{"formula": "ZnSn3O4", "sg": "Pmm2, #25", "xc": "PBE0@PBE", "calculated band gap [eV]": 1.64}
{"formula": "InB3P4", "sg": "P-43m, #215", "xc": "hybrid DFT (HSE06)", "calculated smallest direct gap [eV]": 0.531}
{"formula": "Nb2RbO5", "sg": "Cmmm, #65", "xc": "SevenNet-0 (machine-learned potential)", "volume [Å³/atom]": 13.4}
{"formula": "AlGaInP3", "sg": "P3m1, #156", "xc": "MACE-MPA-0 (machine-learned potential)", "lowest optical phonon at the zone centre (negative if imaginary) [cm⁻¹]": 63.79}
{"formula": "rock-salt AgCl", "sg": "Fm-3m", "case": "+1% biaxial strain in the (001) plane", "xc": "TASK", "hole mass (harmonic mean over directions) [m_e]": 0.618}
{"formula": "Pt3ZrSi3Ge", "sg": "Pm, #6", "xc": "DFT (PBE)", "density of states within about 0.2 eV of the Fermi level [states/eV per atom]": 0.443}
{"formula": "WSe3", "sg": "P6/mmm, #191", "xc": "PET-MAD-S 1.6 (machine-learned potential)", "volume [Å³/atom]": 31.2}
{"formula": "TaLaO4", "sg": "P2/c, #13", "case": "uniaxial [001] strain of -0.5%", "xc": "PET-OMat-S (machine-learned potential)", "volume [Å³/atom]": 14.0, "experimental value": "unstrained TaLaO4 (Cmc21): volume = 13.61 Å³/atom (diffraction)"}
{"formula": "MoWO6", "sg": "P4cc, #103", "case": "under biaxial strain of -2.4% in the (001) plane", "xc": "DFT-LDA", "energy relative to the unstrained cell [meV/atom]": 12.72, "mean in-plane stress, positive in tension [GPa]": -7.209}
{"formula": "NbWO4", "sg": "Cmmm, #65", "case": "under biaxial strain of +3% in the (001) plane", "xc": "DFT (r2SCAN)", "density of states within about 0.2 eV of the Fermi level [states/eV per atom]": 0.463}
{"formula": "Ca2BiCl", "sg": "P3m1", "xc": "DFT-LDA", "remark": "without LO-TO splitting", "highest zone-center phonon frequency [cm-1]": 248}
{"formula": "TaMo2", "sg": "Fmmm", "case": "-0.75% biaxial strain in the (001) plane", "xc": "EAM (force field)", "energy relative to the unstrained cell [meV/atom]": 2.335, "mean in-plane stress, positive in tension [GPa]": -3.111}